{"compound": "Sc2TiZnN", "space_group": "P4/mmm, #123", "method": "optB88-vdW", "DOS within ~0.4 eV of EF [states/eV per atom]": 0.630}
{"compound": "Zn4Mg2Se4TeS", "space_group": "Cm, #8", "method": "r²SCAN", "E_form [eV atom⁻¹]": -0.97}
{"compound": "Sr2MnO2Cl2", "space_group": "I4/mmm, #139", "system": "-1.6% strain applied along the [001] axis", "method": "PBEsol+DMFT", "largest paramagnetic-state d-shell local moment at long times [Bohr magnetons]": 4.791, "maximum instantaneous local moment of a d shell [Bohr magnetons]": 4.812}
{"compound": "CoNi2Cu3Sn6", "space_group": "R-3, #148", "method": "rVV10", "remark": "doubtful: it includes the strain energy of another functional's geometry", "enthalpy of mixing ΔH_mix from the P-3m1 end members NiCuSn2 and CoCuSn2 [meV/atom]": 1.564}
{"compound": "Rb2PoBr6", "space_group": "I4/m, #87", "method": "LDA", "volume per atom [Å³ per atom]": 32.9}
{"compound": "KRhS2", "space_group": "R-3m, #166", "method": "r²SCAN", "cell parameter a [Å]": 3.681, "unit cell dimension c [Å]": 20.40, "density ρ [g/cc]": 4.289, "average nearest-neighbor distance [Å]": 2.586}
{"compound": "AgBSe2", "space_group": "I-42d, #122", "method": "PET-OMAD-S (machine-learned potential)", "remark": "doubtful: the cell is unstable against strain in DFT", "C11 [GPa]": 119.4, "C12 [GPa]": 75.53, "C13 [GPa]": 67.38, "C33 [GPa]": 88.22, "C44 [GPa]": -105.7}
{"compound": "LaPdSb", "space_group": "F-43m, #216", "method": "LDA", "volume per atom [Å³ per atom]": 25.0}
{"compound": "Pb4SnTe5", "space_group": "C2/m, #12", "method": "r²SCAN", "mean κ_lat (T = 300 K) [W m⁻¹ K⁻¹]": 0.831, "isotopically pure lattice thermal conductivity κ_pure at 300 K, averaged over x, y and z [W m⁻¹ K⁻¹]": 0.832, "observed": "Pb0.8Sn0.2Te (alloy, Fm-3m): thermal conductivity 0.92 W/(m K) (295 K, less the electrons' part)"}
{"compound": "B3N2P", "space_group": "Imm2, #44", "system": "-1.5% biaxial strain in (100), no Poisson relaxation", "method": "HSE06", "calculated VBM–CBM gap [eV]": 1.71}
{"compound": "Ti3MoWAl", "space_group": "I4/mmm, #139", "method": "PBEsol", "volume per atom [Å³ per atom]": 15.7}
{"compound": "Sc3In3Al2N8", "space_group": "P2/m, #10", "system": "uniaxial ε_[010] = -3%, ε⊥ = 0", "method": "r²SCAN", "static dielectric constant": 45.0}